Computed values

| Crystal | Symmetry | Case | Theory | Remark | Result | measured |
|---|---|---|---|---|---|---|
| Zr$_{2}$SeS$_{3}$ | No. 12 | missing Se atom | r2SCAN+rVV10 with HSE06 band edges | further charges may be stable | (2+/+) level relative to the valence band maximum 1.29 eV; (2+/+) level's depth below the conduction band minimum 0.05 eV; (+/0) level relative to the valence band maximum 1.33 eV; (+/0) level's depth below the conduction band minimum 0.01 eV | - |
| Y5PdAl4 | P4/mmm | (001) surface, ending in Y over Al, Y, Al, Y and Pd | r2SCAN | - | workfunction 3.46 eV | - |
| stannite-type CuZn$_{2}$InS$_{4}$ | - | In-on-Zn antisite defect, at the chemical potential limit most favorable to the defect | r2SCAN with HSE06 band edges | - | E$_{form}$ at the VBM (q = +1) -0.91 eV; E$_{form}$ at the VBM (q = 0) 1.10 eV; E$_{form}$ at the VBM (q = -1) 3.36 eV | - |
| monoclinic wolframite-type CuWO$_{4}$ | No. 13 | - | r2SCAN | - | cell volume per atom 10.9 Å³ per atom | CuWO4 (P-1): volume 11.02 Å³/atom (diffraction) |